Within HSE06@PBE, an orthorhombic ordered Ge<sub>0.5</sub>Si<sub>0.5</sub>O<sub>2</sub>(1 0 0) slab (No. 65) (thickness t = 6.1 Å) is found to have an electron affinity of 4.65 eV.

C15 ZrV<sub>2</sub> was studied in DFT (PBE), where its mean density of states in a window of roughly ±0.4 eV centred on E<sub>F</sub> equals 1.702 states/eV per atom.

Within r2SCAN meta-GGA, tetragonal NbW<sub>2</sub>Mo<sub>2</sub> (No. 107) is found to have a mean density of states in a window of roughly ±0.4 eV centred on E<sub>F</sub> of 0.409 states/eV per atom.

a B1 potassium iodide(0 0 1) slab (thickness t = 17.5 Å) was studied in HSE06@PBE, where its electron affinity equals 1.43 eV. Experiment gives KI (Fm-3m) an electron affinity of 1.1 eV.

a rhombohedral ordered Cd<sub>0.5</sub>Zn<sub>0.5</sub>O(11-20) slab (No. 160) (thickness t = 6.7 Å) was studied in PBE+D3(BJ), where its electron affinity equals 4.60 eV.

a cubic KNaSe(1 1 0) slab (No. 216) (thickness t = 7.7 Å) was studied in DFT (PBEsol), where its surface energy σ equals 0.26 J/m^2.

A neutral Y vacancy (site 1 of 2) in monoclinic ordered YSc<sub>0.5</sub>Al<sub>0.5</sub>N<sub>2</sub> (No. 10) (32-atom cell, μ<sub>i</sub> = μ<sub>i</sub>(pure element)) was studied in SevenNet-0 (machine-learned potential), where its energy of formation equals 7.16 eV.

Within PET-OMat-S+D3(BJ) (machine-learned potential), a neutral Sb vacancy in trigonal Ga<sub>3</sub>SbAs<sub>2</sub> (No. 156) (24-atom cell, μ<sub>i</sub> = μ<sub>i</sub>(pure element)) is found to have an energy of formation of 2.27 eV.

Within DFT (PBE), a neutral Zn vacancy in hexagonal Cu<sub>3</sub>Zn (No. 187) (36-atom supercell) is found to have an average outward displacement of the defect's nearest neighbors of -0.043 Å and a displacement d<sub>max</sub> of the most displaced host atom of 0.078 Å.

Within SevenNet-l3i5 (machine-learned potential), monoclinic ordered Sn<sub>0.1875</sub>Si<sub>0.125</sub>Ge<sub>0.6875</sub> (No. 6) is found to have a volume per atom of 25.5 Å³ per atom.

Within r²SCAN+SOC, a trigonal Hf<sub>2</sub>ZrC<sub>3</sub>(10-10) slab (No. 164) (thickness t = 8.5 Å) (remark: doubtful: it includes the strain energy of another functional's geometry) is found to have a surface energy σ of 4.23 J/m^2.

monoclinic ordered Sb<sub>2</sub>Se<sub>1.5</sub>Te<sub>1.5</sub> (No. 6) was studied in DFT-LDA (remark: doubtful: the gap is so narrow that the bands may be inverted), where its m<sub>h</sub>* (harmonic average over directions) equals 0.470 m₀.

a trigonal InGaAlP<sub>3</sub>(11-20) slab (No. 156) (thickness t = 7.9 Å) was studied in DFT (PBE) (remark: doubtful: it includes the strain energy of another functional's geometry), where its surface energy σ equals 0.68 J/m^2.

A neutral Li vacancy (next to 4 As and 4 Li) in cubic lithium arsenide (No. 225) (64-atom cell, Li-rich growth conditions) was studied in MACE-MPA-0+D3(BJ) (machine-learned potential), where its energy of formation equals 0.68 eV.

reidite (ZrSiO4) (I41/a) was studied in PET-OMat-S (machine-learned potential), where its volume per atom equals 10.1 Å³ per atom. When it is measured, the volume is 10.09 Å³/atom (diffraction).

A nanosheet of trigonal ordered InSe<sub>0.5</sub>S<sub>0.5</sub> (No. 156) (2-layer) was studied in PBE+D3(BJ), where its cleavage energy equals 0.32 J/m^2.

An Al-on-Si substitution in cubic trimolybdenum silicide (No. 225) (1-in-8 replacement) was studied in r2SCAN meta-GGA, where its lattice constant a equals 6.189 Å, its average distance from the dopant site to its 8 nearest neighbors equals 2.703 Å and its relative change in volume per atom equals 0.562 %.

Within r2SCAN meta-GGA, a neutral Sr vacancy in Sr2BN2Br (R-3m) (24-atom cell, from the pure elements) (remark: doubtful: it includes the strain energy of another functional's geometry) is found to have an energy of formation of 6.80 eV.

a rhombohedral ordered Ga<sub>0.4</sub>Al<sub>0.6</sub>Sb<sub>0.8</sub>As<sub>0.2</sub>(11-20) slab (No. 160) (thickness t = 6.5 Å) was studied in PBEsol+D3(BJ), where its electron affinity equals 4.66 eV.

Within r²SCAN+rVV10, rhombohedral BiSbSe<sub>2</sub>Te (No. 160) is found to have a m<sub>h</sub>* (harmonic average over directions) of 0.301 m₀.

Within PET-OMat-S (machine-learned potential), a neutral Ir vacancy in hexagonal IrCu (No. 187) (36-atom cell, Cu-rich growth conditions) is found to have an energy of formation of 1.98 eV.

Within rev-vdW-DF2, a nanosheet of paralaurionite (HPbOCl) (2-layer) is found to have an electron affinity of 3.18 eV.

a beta-zirconium monosilicide(0 1 0) slab (thickness t = 19.9 Å) was studied in WC, where its mean density of states in a window of roughly ±0.2 eV centred on E<sub>F</sub> equals 0.582 states/eV per atom.

Within r2SCAN meta-GGA, a S-on-P substitution in a sheet of PbPTe<sub>3</sub> (1-in-6 replacement) is found to have a lattice constant a of 7.496 Å, a thickness between the outermost atoms of 3.925 Å, an average distance from the dopant site to its 4 nearest neighbors of 2.716 Å and a per-atom area change ΔA/A<sub>0</sub> of 0.844 %.

a monoclinic Sn<sub>2</sub>Si<sub>2</sub>Ge<sub>3</sub>C(0 1 0) slab (No. 8) (thickness t = 9.7 Å) was studied in DFT (PBEsol), where its calculated E<sub>g</sub> equals 0.00 eV.

Zr2SiGe (Pmn21) was studied in optB88-vdW (remark: doubtful: it includes the strain energy of another functional's geometry), where its formation energy from the elements equals -0.77 eV/atom.

Within r²SCAN+rVV10, a nanosheet of rhombohedral bismuth(III) telluride (No. 166) (2-layer) is found to have a calculated minimum direct band gap of 0.757 eV. As measured, bulk Bi2Te3 (R-3m) has a smallest direct gap of 0.18 eV.

WMoSe3Te (Pmc21) was studied in PET-MAD-S 1.6+D3(BJ) (machine-learned potential), where its bulk modulus K equals 44 GPa.

Within HSE06 hybrid DFT, the (11-20) surface of AlBAs2 (R3m) (9.3 Å film) is found to have an electron affinity of 4.23 eV.

A neutral Te vacancy (site 5 of 6) in a sheet of Bi<sub>3</sub>SbTe<sub>6</sub> (20-atom supercell) was studied in DFT (PBEsol), where its thickness between the outermost atoms equals 7.406 Å, its average outward displacement of the defect's nearest neighbors equals -0.076 Å and its displacement d<sub>max</sub> of the most displaced host atom equals 0.183 Å.

Within DFT-LDA, a Ga-on-Al substitution (4-fold site) in rhombohedral Al<sub>2</sub>CTe (No. 160) (1-in-32 replacement) (remark: doubtful: it includes the strain energy of another functional's geometry) is found to have a substitution energy E<sub>sub</sub> of 0.52 eV.

Within DFT (PBE), a vanadium-on-Hf substitution (site 4 of 5) in trigonal Hf<sub>5</sub>NbCN<sub>5</sub> (No. 156) (1-in-15 replacement) is found to have a lattice constant a of 3.206 Å, a unit-cell parameter c of 15.66 Å, an average distance from the dopant site to its 6 nearest neighbors of 2.265 Å and a relative change in volume per atom of -1.065 %.